{"formula": "hexagonal zirconium gallium nitride (Zr₂GaN)", "sg": "P6₃/mmc, hexagonal", "case": "Pb dopant on a Zr site, 1 in 16", "xc": "WC", "near-Fermi-level density of states (DOS, window half-width ≈ 0.4 eV) [states/eV per atom]": 0.406}
{"formula": "WPt6In", "sg": "P4/mmm", "case": "neutral Pt vacancy (next to 4 In and 8 Pt), 32-atom cell", "xc": "DFT-r2SCAN", "near-Fermi-level density of states (DOS, window half-width ≈ 0.4 eV) [states/eV per atom]": 0.609}
{"formula": "hexagonal hafnium copper gallium carbide (Hf₄CuGaC₂)", "sg": "P6̄m2, hexagonal", "xc": "r2SCAN+SOC", "near-Fermi-level density of states (DOS, window half-width ≈ 0.4 eV) [states/eV per atom]": 0.446}
{"formula": "tetragonal intermetallic Nb₂Co₂Cu", "sg": "P4/mbm, tetragonal", "xc": "vdW-DF2", "near-Fermi-level density of states (DOS, window half-width ≈ 0.4 eV) [states/eV per atom]": 0.863}
{"formula": "cubic intermetallic ErAuCu₄", "sg": "F4̄3m, cubic", "case": "Hf dopant on an Er site, 1 in 4", "xc": "DFT-HSE06", "near-Fermi-level density of states (DOS, window half-width ≈ 0.4 eV) [states/eV per atom]": 0.345, "electron spin polarization in an energy window around EF [%]": -1.42, "cell spin magnetic moment [μB]": 9.346, "maximum atom-resolved spin moment [μB]": 3.034}
{"formula": "hexagonal intermetallic AgIn", "sg": "P6/mmm, hexagonal", "xc": "DFT-PBEsol", "near-Fermi-level density of states (DOS, window half-width ≈ 0.4 eV) [states/eV per atom]": 0.357}
{"formula": "hexagonal SiBi₃O₇", "sg": "P6₃, hexagonal", "case": "neutral O vacancy (3-fold site), 44-atom cell", "xc": "DFT-HSE06", "near-Fermi-level density of states (DOS, window half-width ≈ 0.4 eV) [states/eV per atom]": 0.261}
{"formula": "Y2Ni3ZnGa4", "sg": "P-4m2", "case": "neutral Ni-on-Y antisite, 30-atom cell", "xc": "DFT-HSE06", "near-Fermi-level density of states (DOS, window half-width ≈ 0.4 eV) [states/eV per atom]": 0.467}
{"formula": "YMn7O12", "sg": "Im-3", "case": "neutral Mn vacancy (4-fold site), 40-atom cell", "xc": "DFT-PBEsol", "remark": "not the ground state", "near-Fermi-level density of states (DOS, window half-width ≈ 0.4 eV) [states/eV per atom]": 0.344, "electron spin polarization in an energy window around EF [%]": 12.90, "cell spin magnetic moment [μB]": 48.49, "maximum atom-resolved spin moment [μB]": 3.491}
{"formula": "SrAg6As2", "sg": "P4/mmm", "case": "neutral Sr-on-Ag antisite (site 3 of 3), 36-atom cell", "xc": "DFT-PBEsol", "near-Fermi-level density of states (DOS, window half-width ≈ 0.4 eV) [states/eV per atom]": 0.328}
{"formula": "tetragonal intermetallic CaPd₂Zn₂", "sg": "P4/mbm, tetragonal", "xc": "DFT-r2SCAN", "near-Fermi-level density of states (DOS, window half-width ≈ 0.4 eV) [states/eV per atom]": 0.323}
{"formula": "D03 Fe₃Ge", "xc": "DFT (LDA)", "near-Fermi-level density of states (DOS, window half-width ≈ 0.4 eV) [states/eV per atom]": 0.968, "electron spin polarization in an energy window around EF [%]": -7.57, "maximum atom-resolved spin moment [μB]": 2.486, "expt.": "Fe3Ge (Pm-3m): ordered moment 2.2 μB (for Fe, by magnetisation measurements)"}
{"formula": "monoclinic intermetallic Sr₃Ag₂Ga₇", "sg": "C2/m, monoclinic", "case": "neutral Sr vacancy (20-fold site), 36-atom cell", "xc": "r2SCAN+SOC", "near-Fermi-level density of states (DOS, window half-width ≈ 0.4 eV) [states/eV per atom]": 0.354}
{"formula": "tetragonal intermetallic ZrIrGa₅", "sg": "P4/mmm, tetragonal", "case": "Hf dopant on a Zr site, 1 in 4", "xc": "DFT-PBEsol", "near-Fermi-level density of states (DOS, window half-width ≈ 0.4 eV) [states/eV per atom]": 0.377}
{"formula": "Ir2Co2PtAl5", "sg": "C2/m", "case": "neutral Al vacancy (next to 6 Al, 3 Co, 3 Ir and 2 Pt), 30-atom cell", "xc": "DFT-PBEsol", "remark": "doubtful: it relaxed to a cell whose proportions differ from the given one's by over 8%", "near-Fermi-level density of states (DOS, window half-width ≈ 0.4 eV) [states/eV per atom]": 0.400}
{"formula": "tetragonal intermetallic Pt₉Sn₂Bi", "sg": "P4/mmm, tetragonal", "case": "neutral Pt vacancy (site 1 of 4), 24-atom cell", "xc": "DFT-HSE06", "near-Fermi-level density of states (DOS, window half-width ≈ 0.4 eV) [states/eV per atom]": 0.313}
{"formula": "tetragonal intermetallic TaWMo₁₄", "sg": "P4/mmm, tetragonal", "case": "neutral Ta on the Mo site (site 5 of 5), 32-atom cell", "xc": "HSE03", "near-Fermi-level density of states (DOS, window half-width ≈ 0.4 eV) [states/eV per atom]": 0.433}
{"formula": "C49 hafnium disilicide", "case": "Pb dopant on a Si site (next to 4 Hf and 4 Si), 12.5% Pb", "xc": "DFT-HSE06", "remark": "doubtful: the k-mesh, or the interpolation on it, may be too coarse", "near-Fermi-level density of states (DOS, window half-width ≈ 0.4 eV) [states/eV per atom]": 0.243}
{"formula": "Hf2Cr3Si", "sg": "P63/mmc", "case": "Nb substituting for Hf, 1 in 12", "xc": "DFT-PBEsol", "near-Fermi-level density of states (DOS, window half-width ≈ 0.4 eV) [states/eV per atom]": 0.849}
{"formula": "cubic intermetallic IrCo₇", "sg": "Fm3̄m, cubic", "case": "neutral Ir on the Co site (next to 12 Co), 32-atom cell", "xc": "DFT-r2SCAN", "near-Fermi-level density of states (DOS, window half-width ≈ 0.4 eV) [states/eV per atom]": 0.788, "electron spin polarization in an energy window around EF [%]": -64.17, "maximum atom-resolved spin moment [μB]": 2.051}
{"formula": "L12 MnNi₃", "sg": "Pm3̄m, cubic", "case": "Ti dopant on a Ni site, 1 in 24", "xc": "r2SCAN+rVV10", "remark": "doubtful", "near-Fermi-level density of states (DOS, window half-width ≈ 0.4 eV) [states/eV per atom]": 0.591, "electron spin polarization in an energy window around EF [%]": -23.02, "cell spin magnetic moment [μB]": 42.18, "maximum atom-resolved spin moment [μB]": 3.602}
{"formula": "tetragonal intermetallic RuCu₃Zn₄", "sg": "P4/mmm, tetragonal", "xc": "DFT-r2SCAN", "near-Fermi-level density of states (DOS, window half-width ≈ 0.4 eV) [states/eV per atom]": 0.349}
{"formula": "La2Ir3CoSi4", "sg": "P-4m2", "case": "neutral Si-on-Ir antisite (site 1 of 3), 30-atom cell", "xc": "HISS", "near-Fermi-level density of states (DOS, window half-width ≈ 0.4 eV) [states/eV per atom]": 0.262}
{"formula": "triclinic intermetallic NaNi₂In₂", "sg": "P1̄, triclinic", "xc": "DFT-PBEsol", "near-Fermi-level density of states (DOS, window half-width ≈ 0.4 eV) [states/eV per atom]": 0.609, "GH [GPa]": 19.76, "Young's modulus (Voigt–Reuss–Hill average) [GPa]": 53.32, "ν_VRH": 0.349, "isotropic aggregate VP [km/s]": 3.679, "transverse acoustic velocity vT in polycrystalline form [km/s]": 1.770}